compound  space group  case  theory  theoretical energy gap [eV]  experiment
stannite Cu2ZnGeSe4  I-42m  +2% biaxial strain in the (001) plane  LAK  0.30  unstrained Cu2ZnGeSe4 (I-4): band gap = 1.38 eV (powder, diffuse reflectance)
AlNbO4  P-4m2  at 6 GPa  SCAN  2.68  -
Co2Mg11  #217  -  DFT (PBEsol)  0.00  -
ordered InOBr0.5I0.5  #99  -  B3LYP  1.02  -